Q: What does BLYP give for N1 O2 Sr1 Ta1 (Pm)?
A: The calculated widest gap near the Fermi level is 1.020 eV and the calculated gap between filled and empty levels is 1.020 eV.
In experiments on N1 O2 Sr1 Ta1 (alloy, I4/mcm), the band gap is 2.16 eV (diffuse reflectance).

Q: What does HSE06 give for Bi1 O2 Y2 (I4/mmm)?
A: The density of states within about 0.4 eV of the Fermi level is 0.109 states/eV per atom.